With DFT-r2SCAN, we obtain for orthorhombic Mo3NiB3 (space group Cmcm, orthorhombic) a modulus of rigidity (G) of 202 GPa and a tensile modulus of 501 GPa.

Calculations on cubic Tl2Ta2Si3O12 (space group P2_13, cubic) with DFT-r2SCAN yield a modulus of rigidity (G) of 63 GPa and a tensile modulus of 159 GPa.

With r²SCAN+D4, we obtain for ScBr2Cl (space group C2/m) a modulus of rigidity (G) of 12 GPa and a tensile modulus of 29 GPa.

With DFT-r2SCAN, we obtain for monoclinic IrSi3As3 (space group Cm, monoclinic) a modulus of rigidity (G) of 84 GPa and a tensile modulus of 204 GPa.

With DFT-r2SCAN, we obtain for triclinic WSb2O6 (space group P-1, triclinic) a modulus of rigidity (G) of 35 GPa and a tensile modulus of 87 GPa.

With DFT-PBEsol, we obtain for monoclinic Y2ScRu2 (space group C2/c, monoclinic) a modulus of rigidity (G) of 34 GPa and a tensile modulus of 91 GPa.

Calculations on monoclinic TiSi2O6 (space group C2, monoclinic) with DFT-r2SCAN yield a modulus of rigidity (G) of 26 GPa and a tensile modulus of 57 GPa.

With DFT-r2SCAN, we obtain for SrNiBN (space group P4/nmm) a modulus of rigidity (G) of 63 GPa and a tensile modulus of 160 GPa.

With r²SCAN+rVV10, we obtain for hexagonal CsZnSb (space group P6_3/mmc, hexagonal) a modulus of rigidity (G) of 19 GPa and a tensile modulus of 48 GPa.

With r²SCAN+U, we obtain for orthorhombic NiB4O7 (space group Ama2, orthorhombic) a modulus of rigidity (G) of 154 GPa and a tensile modulus of 373 GPa.

With DFT-r2SCAN, we obtain for tetragonal Tl2CdGeTe4 (space group I-42m, tetragonal) a modulus of rigidity (G) of 11 GPa and a tensile modulus of 29 GPa.

Calculations on Rb6PdGe4Cl24 (space group C2/m) with r²SCAN+rVV10 yield a modulus of rigidity (G) of 6 GPa and a tensile modulus of 16 GPa.

Calculations on tetragonal manganese silicide (MnSi) (space group P4/mmm, tetragonal) with DFT-r2SCAN yield a modulus of rigidity (G) of 72 GPa and a tensile modulus of 183 GPa.

With DFT-r2SCAN, we obtain for tetragonal LiPd2Ga (space group I4/mmm, tetragonal) a modulus of rigidity (G) of 55 GPa and a tensile modulus of 145 GPa.

With DFT-r2SCAN, we obtain for tetragonal CsZnAl2As3 (space group P4_2/mmc, tetragonal) a modulus of rigidity (G) of 29 GPa and a tensile modulus of 73 GPa.

Calculations on monoclinic RaIn4Te7 (space group Pc, monoclinic) with DFT-r2SCAN yield a modulus of rigidity (G) of 9 GPa and a tensile modulus of 23 GPa.

Calculations on orthorhombic CaHf2N3 (space group Pnma, orthorhombic) with DFT-r2SCAN yield a modulus of rigidity (G) of 162 GPa and a tensile modulus of 386 GPa.

With r²SCAN+rVV10, we obtain for rhombohedral Ag2Pb2Te2Se (space group R-3m, rhombohedral) a modulus of rigidity (G) of 19 GPa and a tensile modulus of 51 GPa.

With r²SCAN+rVV10, we obtain for trigonal InAs2O6 (space group P-31m, trigonal) a modulus of rigidity (G) of 72 GPa and a tensile modulus of 188 GPa.

Calculations on tetragonal FeNi8 (space group I4/mmm, tetragonal) with DFT-r2SCAN yield a modulus of rigidity (G) of 108 GPa and a tensile modulus of 279 GPa.

With DFT-r2SCAN, we obtain for FeCo3Ni4 (space group P4/mmm) a modulus of rigidity (G) of 89 GPa and a tensile modulus of 235 GPa.

With r²SCAN+rVV10, we obtain for monoclinic Zn4Sn2SeS3Cl8 (space group Pm, monoclinic) a modulus of rigidity (G) of 12 GPa and a tensile modulus of 31 GPa.

With DFT-r2SCAN, we obtain for hexagonal VPd3 (space group P6_3/mmc, hexagonal) a modulus of rigidity (G) of 61 GPa and a tensile modulus of 166 GPa. In experiments on VPd3 (I4/mmm), the shear modulus is 75.5 GPa (ultrasonic sound velocities at 10 MHz).

Calculations on cubic KBaYWO6 (space group F-43m, cubic) with DFT-r2SCAN yield a modulus of rigidity (G) of 83 GPa and a tensile modulus of 210 GPa.

With DFT-r2SCAN, we obtain for monoclinic BaCaTaN3 (space group C2/c, monoclinic) a modulus of rigidity (G) of 51 GPa and a tensile modulus of 134 GPa.

With DFT-r2SCAN, we obtain for orthorhombic CdSbAs (space group Pna2_1, orthorhombic) a modulus of rigidity (G) of 19 GPa and a tensile modulus of 49 GPa.

With r²SCAN+rVV10, we obtain for monoclinic Cs2TlAs4P3 (space group Cc, monoclinic) a modulus of rigidity (G) of 5 GPa and a tensile modulus of 14 GPa.

With r²SCAN+rVV10, we obtain for tetragonal Cd4SiAs4 (space group I4_1/amd, tetragonal) a modulus of rigidity (G) of 16 GPa and a tensile modulus of 43 GPa.

With r²SCAN+rVV10, we obtain for tetragonal TaVO5 (space group P4/n, tetragonal) a modulus of rigidity (G) of 59 GPa and a tensile modulus of 135 GPa.

With DFT-r2SCAN, we obtain for monoclinic Sr4Be2GeSi3O14 (space group Cm, monoclinic) a modulus of rigidity (G) of 60 GPa and a tensile modulus of 152 GPa.

Calculations on tetragonal Mg15NiO16 (space group P4/mmm, tetragonal) with r²SCAN+U yield a modulus of rigidity (G) of 133 GPa and a tensile modulus of 317 GPa.

Calculations on orthorhombic MgAl3NOF12 (space group Pmm2, orthorhombic) with r²SCAN+rVV10 yield a modulus of rigidity (G) of 58 GPa and a tensile modulus of 147 GPa.